MACE-MPA-0 (machine-learned potential) run on orthorhombic HgIn2Se4 (mercury indium selenide) (Aem2, No. 39) finished: atomic volume = 30.7 Å³/atom [measured: HgIn2Se4 (I-4): volume = 28.00 Å³/atom (diffraction)]
PET-OMat-S (machine-learned potential) run on cubic Pb2ZrTiO6 (PZT 50/50) (Fm-3m, No. 225), at 2.5 GPa finished: atomic volume = 13.3 Å³/atom
PBE run on Na4BaN2 (I41/amd), at 2 GPa finished: atomic volume = 21.2 Å³/atom
r²SCAN run on orthorhombic In5P2As3 (Imm2, No. 44) finished: atomic volume = 27.4 Å³/atom
PET-OMat-S (machine-learned potential) run on L12 Au3Ni, at 4 GPa finished: atomic volume = 15.8 Å³/atom
MACE-MPA-0 (machine-learned potential) run on tetragonal Ca2TaSnO6 (P4/mmm, No. 123) finished: atomic volume = 13.5 Å³/atom
r²SCAN run on wurtzite InSb (P63mc) finished: atomic volume = 35.2 Å³/atom [measured: InSb (F-43m): volume = 34.12 Å³/atom (diffraction)]
MS2 run on rock-salt barium telluride finished: atomic volume = 43.5 Å³/atom [measured: volume = 42.62 Å³/atom (diffraction)]
PBEsol run on WMoN2 (Imm2), -0.5% uniaxial strain along [100] finished: atomic volume = 9.9 Å³/atom
r²SCAN run on NbFeSb (F-43m) finished: atomic volume = 17.4 Å³/atom
PBEsol run on trigonal YIn2N3 (P-3m1, No. 164) finished: atomic volume = 13.1 Å³/atom
rigid-ion Morse (force field) run on monoclinic MgZn2O3 (Cm, No. 8), Cm order with 39% unlike pairs finished: atomic volume = 11.8 Å³/atom
SevenNet-0 (machine-learned potential) run on monoclinic In3GaTe2Se2 (C2, No. 5), -0.8% uniaxial strain along [001] finished: atomic volume = 30.6 Å³/atom
SevenNet-0 (machine-learned potential) run on tetragonal TaRhCo2 (P4/mmm, No. 123) finished: atomic volume = 13.1 Å³/atom
PBE run on trigonal In2Ga4N3As3 (P3m1, No. 156) finished: atomic volume = 17.7 Å³/atom
LDA run on GeGa2Te4 (R-3m), at 1.5 GPa finished: atomic volume = 25.0 Å³/atom
PBEsol run on orthorhombic Mg5ZnS6 (Cmmm, No. 65) finished: atomic volume = 17.1 Å³/atom
PBEsol run on monoclinic IrRh2Al3 (C2/m, No. 12) finished: atomic volume = 13.2 Å³/atom
PBE run on orthorhombic Ce4AuPdCu2 (Pmmm, No. 47), at 4 GPa finished: atomic volume = 20.4 Å³/atom
MACE-MPA-0+D3(BJ) (machine-learned potential) run on trigonal WMoSe2Te2 (P3m1, No. 156), -1.6% uniaxial strain along [1-100] finished: atomic volume = 22.3 Å³/atom
PBEsol run on Zr2CSn MAX phase finished: atomic volume = 17.6 Å³/atom
GFN1-xTB (tight binding) run on orthorhombic Ge3Si11 (Imm2, No. 44) finished: atomic volume = 22.5 Å³/atom
CHGNet 0.3.0 (machine-learned potential) run on rhombohedral GaSnB2 (R-3m, No. 166), at 7.5 GPa finished: atomic volume = 13.2 Å³/atom
PBEsol+D3(BJ) run on AlN (Fm-3m), -1% biaxial strain in the (001) plane finished: atomic volume = 8.1 Å³/atom [measured: unstrained AlN (P63mc): volume = 10.43 Å³/atom (diffraction)]